AlNbO3 in P-1, no. 2 / DFT (r2SCAN) / maximum atomic magnetic moment μ_max: 0.26 μB / μ0M: 0.00 T / energy change from FM to the most stable non-FM ordering: -40 meV per magnetic atom
Pb3S in Pbcm, no. 57 / r2SCAN+rVV10 / net magnetic moment μ: 0.00 μB/atom
HfGeTe3 in Pnma / hybrid DFT (HSE06) / calculated smallest direct gap: 0.56 eV / calculated band gap with SOC: 0.36 eV
O5Pb3Zr in P-1, no. 2 / r2SCAN+rVV10 / volume: 17.8 Å³ per atom
antimony sesquioxide in Fd-3m, no. 227, spin-paired calculation / r2SCAN+rVV10 / volume: 17.1 Å³ per atom [expt.: Sb2O3 (Fd-3m): volume 17.34 Å³/atom (diffraction)]
Al2BaO6Te in Pmn21, no. 31 / DFT (r2SCAN) / volume: 20.9 Å³ per atom
Ag2MgO2 in Aem2 / DFT (r2SCAN) / E_f: -1.25 eV per atom
B20 chromium monosilicide(100) surface / DFT (r2SCAN) / surface energy σ: 1.91 J m-2